Computed values

Q: What does r2SCAN+SOC give for Ca4Ag3AuSb4 [Imm2]?
A: The cell volume per atom is 25.7 A^3/atom.

Q: What does HSE06 give for Mg2Si [Fm-3m]?
A: The cell volume per atom is 21.1 A^3/atom.
As measured, it has a volume of 21.22 Å³/atom (diffraction).

Task: estimate the HSE06+D3(BJ) result for As1 Cu2 S8 Sb1 [No. 5] (constrained to the Cu2SbPS8 lattice).
Answer: theoretical smallest valence-to-conduction band gap at the same k-point 1.814 eV

Q: What does HSE06 give for Al1 S4 W1 [No. 14]?
A: The cell volume per atom is 18.3 A^3/atom.

Task: estimate the PBEsol result for VMnGa [I4mm] (-0.75% uniaxial strain along [001]).
Answer: cell volume per atom 12.3 A^3/atom

Task: estimate the PET-MAD-S 1.6 (machine-learned potential) result for Hf1 In2 Pd1 [No. 123].
Answer: E_f -0.39 eV per atom

Q: What does r2SCAN+rVV10 give for S5 Se1 V2 Zr1 [No. 8]?
A: The frequency of the lowest Γ-point optical mode (negative values denote imaginary frequencies) is 64.42 1/cm.

Q: What does HSE06 give for Pb3 S3 Te1 Zn1 [No. 160]?
A: The E_f is -0.50 eV per atom.